Computed values

crystal & space group & case & theory & remark & calculated bandgap energy [eV] & expt. \\
\hline
Ga$_3$BP$_4$ & Pmm2 & - & HISS+SOC & - & 1.88 & - \\
NiAs-type titanium monoselenide & - & (11-20) plane strained biaxially by +1% & HISS & - & 0.00 & - \\
GeS2 & Pna21 & on the lattice of SiS2 & DSH & - & 3.91 & unstrained GeS2 (phase not stated): band gap = 3.4 eV \\
ordered CaAl$_{0.75}$Ga$_{0.25}$AsO & P1 & - & r2SCAN & - & 2.50 & - \\
Li$_3$Zn & P6$_3$/mmc & - & r2SCAN+SOC & - & 0.00 & - \\
lanthanum niobate & Cmc2$_1$ & - & B3LYP & - & 4.75 & LaNbO4 (C2/c): optical gap = 4.35 eV (from a fit that allows for excitons, at an unstated temperature, by diffuse reflectance, on a powder) \\
orthorhombic tin monoselenide & Pnma & uniaxial strain ∥ [100]: -0.8% & SCAN & - & 0.83 & unstrained SnSe (orthorhombic, Pnma): band gap = 0.9 eV \\
Rb$_2$SrO$_2$ & P-3m1 & - & HSE06 & - & 0.96 & - \\
ordered YFe$_2$Si$_{1.5}$Ge$_{0.5}$ & Amm2 & (001) plane strained biaxially by +2.4% & LDA & - & 0.00 & - \\
ordered InAs$_{0.75}$P$_{0.25}$ & Cm & - & HSE06 & - & 0.63 & - \\
magnesium orthosilicate & P-3m1 & - & LDA & - & 4.77 & Mg2SiO4 (forsterite, Pnma): band gap = 8.8 eV (298 K, approximate value) \\
H2InBr5 & P1 & on the lattice of H2GaBr5 & HSE06+D3(BJ) & - & 3.99 & - \\
LuRuIn$_5$ & P4/mmm & - & SCAN & - & 0.00 & - \\
RbTlIn$_2$Cl$_4$ & P2/m & - & r2SCAN & - & 2.45 & - \\
InGa4AlSb6 & P3m1 & - & HSEsol & - & 0.39 & - \\
PtSi$_4$C$_4$Sn & P3m1 & (11-20) plane strained biaxially by +1% & TM & - & 0.00 & - \\
ZnGa$_2$GeN$_4$ & I-42m & (001) plane strained biaxially by +1.5% & LDA+U & - & 1.64 & unstrained ZnGa2GeN4 (alloy, P63mc): band gap = 3.02 eV \\
Hf$_2$SnS$_6$ & P-3m1 & external pressure of 1.5 GPa & M08-HX & - & 4.14 & - \\
Cs$_2$TlVSe$_4$ & I-42m & -2.25% axial strain along [110] at fixed cross-section & HSE06 & - & 2.57 & - \\
VFeCoSn & F-43m & - & r2SCAN & doubtful & 0.00 & - \\
In2Sc3N5 & R3m & on the lattice of Ga2Sc3N5 & optPBE-vdW & - & 1.80 & - \\
Ga$_2$NP & R3m & uniaxial strain ∥ [1-100]: +2% & HISS & - & 0.00 & - \\
Cs$_2$LiTlCl$_6$ & Fm-3m & - & HSEsol+SOC & - & 2.75 & - \\
TiMoGe$_2$Si$_2$ & Amm2 & uniaxial strain ∥ [001]: +2% & r2SCAN & - & 0.00 & - \\
Ti$_3$NbPt$_2$ & P4/mmm & - & optB88-vdW & - & 0.00 & - \\
SrIr2In2 & I4/mmm & - & HSEsol & - & 0.00 & - \\
Li$_2$CdGeSe$_2$Te$_2$ & Fmm2 & - & HSE06 & - & 1.43 & - \\
Cu$_2$HgBr$_2$I$_2$ & P1 & - & GW (G0W0 from r2SCAN) & - & 1.37 & - \\
LiZn$_2$ScSe$_4$ & I-42m & external pressure of 1.5 GPa & PBEsol & - & 2.12 & - \\
ordered In$_{0.75}$Ga$_{0.25}$Te & R3m & - & RS-DDH & - & 0.81 & - \\
ordered NaAl$_{0.5}$Ga$_{0.5}$S$_{1.5}$Te$_{0.5}$ & P1 & - & HSE06 & - & 3.75 & - \\
TiSi$_2$C$_3$ & P3m1 & external pressure of 15 GPa & HSE06 & - & 1.68 & - \\